In the lab, undoped GaInS3 (P61) shows a band gap of 2.73 eV (imaging spectroscopic ellipsometry). Calculations on neutral gallium on the indium site (Ga_In) in GaInS₃ (space group #155) (supercell size: 30 atoms) with r2SCAN0 (remark: doubtful: the k-points may have missed a band edge, or a crossing of bands) yield a calculated largest gap near EF of 2.456 eV and a calculated E_LUMO − E_HOMO of 2.456 eV.